Simulation summary

ScAl3N4 in Pm-3m, O substituting for N (next to 6 Al), dopant: O, 12.5% by PBE → a 4.238 angstrom, avg. dopant–NN distance (6 neighbors) 2.173 angstrom, relative change in volume per atom 1.347 %
In2Te3 in R-3m, sheet, 2 layers by PBEsol+D3(BJ) → E_vac − E_F 5.23 eV
Bi2O2Te in I4/mmm, (101) surface, 11.4 Å film by PBEsol → ionization potential (IP) 3.95 eV
rhombohedral BiFeO3 in R3c, neutral O vacancy, 30-atom cell by PBE → computed largest energy gap near the Fermi level 0.291 eV, computed energy gap between occupied and unoccupied states 0.108 eV
Cd2SeTe in P-4m2, neutral Te-site vacancy, (001) biaxial strain ε = +2%, 32-atom cell, relative to the pure elements by PBE+D3(BJ) (remark: doubtful: it includes the strain energy of another functional's geometry) → formation enthalpy 2.30 eV
W3SeS5, sheet by PBEsol → avg. NN distance r_NN 2.412 angstrom, vertical height h between the lowest and highest atoms 3.297 angstrom, a 5.483 angstrom, average bond length from Se to its 3 closest atoms 2.527 angstrom, average bond length from S to its 3 closest atoms 2.399 angstrom
Sb2S3 in Pnma by LDA → volume per atom 23.0 Å^3/atom [lab value: volume 24.25 Å³/atom (173 K, diffraction)]
HfSnS2Se2 in Cm by SevenNet-0 (machine-learned potential) (remark: doubtful: it includes the strain energy of another functional's geometry) → heat of formation -0.90 eV per atom